Mg6AlSn in No. 123
functional: hybrid DFT (HSE06)
heat of formation: -0.1 eV atom⁻¹

BaSe3 in No. 113
functional: DFT (r2SCAN)
cell length a: 7.356 Å
cell parameter along the c axis: 4.283 Å
ρ_calc: 5.363 g cm⁻³
mean NN distance: 2.630 Å
distance from selenium to the closest atom in its first coordination shell: 2.381 Å
longest Se–neighbour distance in the first coordination sphere: 2.381 Å
lab value: a = 7.28, c = 4.25 Å (BaS3 type, X-ray powder diffraction), density = 5.52 g/cm³ (BaS3 type, X-ray powder diffraction)

CsLiZnTe2 in No. 156
functional: SevenNet-l3i5 (machine-learned potential)
bulk elastic modulus: 21 GPa

CsNa2BiBr6 in No. 146, -1.2% biaxial strain in the (0001) plane
functional: DFT (r2SCAN)
static k value: 8

Zr2TiC in No. 187
functional: DFT (r2SCAN)
heat of formation: -0.5 eV atom⁻¹

ordered GeS0.75Te0.25 in No. 160
functional: vdW-DF3-opt1
remark: doubtful: the gap is so narrow that the bands may be crossed or inverted
calculated E_gap: 0.0 eV

Pb6SSe5 in No. 12
functional: SCAN+rVV10
mean atomic volume: 28 Å³ per atom

Co2CrS4 in P-42m
functional: vdW-DF-cx
remark: doubtful: it includes the strain energy of another functional's geometry
heat of formation: -0.6 eV atom⁻¹

RbTaF3 in No. 221, -1.5% biaxial strain in the (001) plane
functional: DFT (r2SCAN)
ρ_calc: 6.801 g cm⁻³
mean NN distance: 2.312 Å
distance from fluorine to the closest atom in its first coordination shell: 2.122 Å
longest F–neighbour distance in the first coordination sphere: 2.192 Å
lattice strain perpendicular to the (001) planes: 1.752 %

Rb3AgF4 in No. 71
functional: PET-MAD-S 1.6 (machine-learned potential)
mean atomic volume: 21 Å³ per atom

InAlPAs in No. 25, +1.5% uniaxial strain along [001], other dimensions held
functional: GW (G₀W₀@HSE06)
calculated E_gap: 1.8 eV

Ca4TeSeF4 in No. 65
functional: DFT (PBEsol)
remark: doubtful: it relaxed to a cell whose proportions differ from the given one's by over 8%
mean atomic volume: 18 Å³ per atom

ordered Mg0.75Cd0.25O in No. 65
functional: DFT (r2SCAN)
cell length a: 6.186 Å
lattice parameter b: 8.718 Å
cell parameter along the c axis: 3.068 Å
ρ_calc: 5.004 g cm⁻³
mean NN distance: 2.131 Å

BaSbAs in No. 38, at 4.5 GPa
functional: DFT (r2SCAN)
remark: doubtful
N(E) within ~0.2 eV of EF: 0.274 states/eV per atom

Ta3WMo2 in No. 123
functional: vdW-DF3-opt1
mean atomic volume: 16 Å³ per atom

NaLiTa2S4 in No. 164, -0.5% biaxial strain in the (0001) plane
functional: hybrid DFT (HSE06)
calculated E_gap: 1.1 eV

RbO3Br in R3m
functional: DFT (PBEsol)
heat of formation: -0.8 eV atom⁻¹
lab value: formation enthalpy = -367.3 kJ/mol (298.15 K, National Bureau of Standards evaluation of thermochemical measurements)

ordered Ba0.5Ca0.5Mg in No. 123
functional: DFT (r2SCAN)
heat of formation: 0.0 eV atom⁻¹

Ti6Ga2C in P4/mmm
functional: hybrid DFT (HSE06)
mean atomic volume: 15 Å³ per atom

chalcopyrite AgGaTe2, +3% biaxial strain in the (110) plane
functional: PET-OMat-S (machine-learned potential)
E(ε) − E(0): 12.29 meV per atom
average in-plane normal stress (+ tensile, − compressive): 1.987 GPa

Lu2NS in P63/mmc
functional: DFT (PBEsol)
bulk elastic modulus: 141 GPa

Cu2HgSiSeTe3 in No. 8, -3.6% uniaxial strain along [100]
functional: DFT (PBEsol)
remark: without LO-TO splitting
ω_max(Γ): 372 1/cm

CaIr2SiGe in No. 107, +2% biaxial strain in the (100) plane
functional: DFT (r2SCAN)
mean atomic volume: 18 Å³ per atom

zinc-blende ZnS in No. 216, -3% uniaxial strain along [001]
functional: hybrid DFT (HSE06)
calculated E_gap: 3.2 eV
lab value: unstrained ZnS (F-43m): band gap = 3.7 eV (295 K, optical transmission)